Computed values

Compound; Symmetry; System; Theory; Result; experiment
Ti3P2Se; P63/mmc, #194; -; DFT-r2SCAN; "calculated density 4.85 g/cm³; formation energy ΔE_cp relative to the most competing phases 65 meV/atom; cohesive energy 5.15 eV per atom; density of states at the Fermi level 0.66 per eV per atom"; -
Pd8Zn9; Immm; (110) surface; DFT-r2SCAN; specific surface energy 1.31 J m⁻²; -
thortveitite-type In2Ge2O7; C2/m; -; HSEsol; volume 12.7 Å^3/atom; volume 12.54 Å³/atom (diffraction)
Sc3AlB5; P-62m; -; r²SCAN+rVV10; net magnetic moment μ 0.00 μB/atom; -
CuBSe2; P-4m2; -; DFT-HSE06; calculated band gap 1.30 eV; -
delafossite CuFeO2; R-3m, #166; double counting: following, bands: pbesol, kelvin: 600, wavelength: 633; PBEsol+DMFT at 600 K with no U on the anions; "calculated paramagnetic bandgap E_g in the dynamical mean-field theory optics calculation 1.8 eV; DMFT-calculated reflectivity R at λ = 633 nm 20 %; α_DMFT(λ = 633 nm) 0.3 per μm; photon energy at α = 5 × 10⁴ cm⁻¹ for an insulator in DMFT 2.6 eV; fraction of incident solar energy absorbed by the 200 nm insulating layer in DMFT 20 %"; CuFeO2 (delafossite, R-3m): band gap 1.5 eV
CsAlSb4; Pnma, #62; -; DFT-HSE06; calculated band gap 0.90 eV; -
KInThCl6; P-6, #174; -; DFT-HSE06; calculated band gap 3.77 eV; -
Li2ZnGeS4; I-4; temperature: 300; Boltzmann equation in r²SCAN; "r²SCAN-calculated mean κ_ph at 300 K 10.2 W/(m K); lattice contribution to the thermal conductivity along the least conducting axis at 300 K, calculated by solving the BTE with the r²SCAN functional 8.96 W/(m K); max-to-min anisotropy ratio of the phonon thermal conductivity at 300 K from r²SCAN BTE calculations 1.43; r2SCAN Boltzmann-equation mean phonon linewidth relative to frequency at 300 K 1.24 %; relative coherence contribution to the lattice thermal conductivity at 300 K (BTE, r2SCAN) 1.03 %"; -
ReIrGeSi2; Pbcn, #60; temperature: 300; DFT-r2SCAN; lattice thermal conductivity along the c axis at 300 K (BTE, r2SCAN) 5.89 W/(m K); -
beta-Ga2Se3; Cc; -; DFT-HSE06; formation energy -0.70 eV per atom; Ga2Se3 (phase not stated): formation enthalpy -406 kJ/mol
Li8Sb; P-3m1; -; the Boltzmann equation for a metal (on r²SCAN's electron-phonon coupling, with PBEsol's spin-orbit correction); "conduction-electron mean free path at 300 K calculated with r2SCAN plus any correction for spin-orbit interaction 9.6 nm; phonon-limited electrical resistivity at 300 K (r2SCAN, including any spin-orbit correction) 28.85 micro-ohm cm; line resistivity at 8 nm linewidth and 300 K (square cross-section, r2SCAN with any spin-orbit coupling correction) 45.4 micro-ohm cm; Drude momentum relaxation time of electrons at 300 K in r2SCAN, with any spin-orbit coupling correction included 14.8 fs; maximum-to-minimum directional resistivity ratio from r2SCAN with any spin-orbit coupling correction 2.49; minimum over directions of the phonon-limited resistivity ρ at 300 K (r2SCAN, with SOC correction if any) 23.11 micro-ohm cm"; -